Computed values

| Crystal | Symmetry | System | lab value | Method | Cell volume per atom [Å3/atom] |
|---|---|---|---|---|---|
| monoclinic HfO8Si2Zr | No. 12 | - | - | SevenNet-0 (machine-learned potential) | 14.0 |
| WPtS2Se2 | C2/m | - | - | DFT (LDA) | 19.1 |
| 2H-tungsten(IV) selenide | - | - | volume = 20.15 Å³/atom (diffraction) | DFT (LDA) | 19.7 |
| In2GaNAs2 | Imm2 | - | - | SevenNet-0 (machine-learned potential) | 22.5 |
| tetragonal Ge4LaLiZn4 | No. 99 | - | - | optB88-vdW | 20.0 |
| Sc2AlN3 | C2/m | - | - | PET-OMat-S (machine-learned potential) | 10.5 |
| trigonal AlGa2In3Sb6 | No. 157 | - | - | DFT (LDA) | 30.6 |
| beta-BiI | C2/m | +1.5% biaxial strain in the (001) plane | unstrained BiI (C2/m): volume = 39.78 Å³/atom (diffraction) | PET-MAD-S 1.6+D3(BJ) (machine-learned potential) | 41.4 |
| monoclinic Al8As10GaIn | No. 8 | +2% biaxial strain in the (100) plane | - | PET-OMat-S (machine-learned potential) | 24.8 |
| tetragonal As2In3Sb | No. 119 | - | - | DFT (PBEsol) | 30.3 |
| cubic tantalum metal (Ta) | No. 229 | - | volume = 18.01 Å³/atom (diffraction) | DFT (LDA) | 17.2 |
| Cu2ZnSnSSe3 | Cm | +1% biaxial strain in the (001) plane | - | PET-OMat-S (machine-learned potential) | 23.1 |
| rhombohedral Li2NbO6Ta | No. 146 | - | - | DFT (PBEsol) | 10.5 |
| L12 FeNi3 | No. 221 | - | volume = 11.14 Å³/atom (diffraction) | TPSS | 10.7 |
| WMoTe4 | P-6m2 | - | - | DFT (LDA) | 23.8 |
| Co6TiSi2 | P-6 | at 9 GPa | - | PET-OMat-S (machine-learned potential) | 10.8 |